Calculated properties

Calculations on ZnRuO4 (P2/c) with HSE06 hybrid DFT yield a calculated minimum direct energy gap of 1.28 eV.
Calculations on kagome-staircase Ni3V2O8 with HSE06 hybrid DFT (remark: the magnetic order is undecided) yield a largest local moment of 1.70 Bohr magnetons, a magnetisation μ0M of 0.17 T and a magnetic energy difference ΔE = E_other − EFM (lowest-energy other order) of 0.0 meV per magnetic atom. Experiment gives it an ordered moment of 2.4 μB (single crystal, for Ni, 0.1 K, single-crystal neutron diffraction).
Calculations on CdClF (R-3m) with a hybrid's calculation of manganese's light (HSE06 ΔSCF on r2SCAN+U's structure, scaled to measurement) yield a Mn²⁺ emission energy of 2.161 eV.
With r2SCAN meta-GGA, we obtain for Ca4Pd3Cu (Pmm2) a bulk elastic modulus of 50 GPa.
With DD-r2SCANH with spin-orbit coupling, we obtain for zinc-blende ZnS (F-43m) a calculated energy band gap of 3.97 eV. As measured, it has a band gap of 3.7 eV (sphalerite, 0 K).
With r2SCAN meta-GGA, we obtain for MgCoNi (Amm2) a bulk elastic modulus of 127 GPa.
With r2SCAN meta-GGA, we obtain for MnOs (Pmma) a modulus of elasticity in shear of 115 GPa and an E of 291 GPa.
Calculations on Y6Sb5Te (C2/m) with r2SCAN+rVV10 yield a bulk elastic modulus of 67 GPa.
Calculations on Ta5Nb2W5 (C2/m) with r2SCAN meta-GGA yield a modulus of elasticity in shear of 68 GPa and an E of 186 GPa.
With r2SCAN meta-GGA, we obtain for Pb6SnO8 (F-43m) a volume of 23.1 Å³ per atom.
Calculations on a neutral Se vacancy in ErAsSe (Pnma) with r2SCAN meta-GGA (remark: 4f moments left out) yield a total magnetic moment change ΔM upon vacancy formation of 0.00 Bohr magnetons.
With r2SCAN meta-GGA, we obtain for CaLu2ZrN4 (Cmmm) a magnetic moment of 0.00 Bohr magnetons per atom.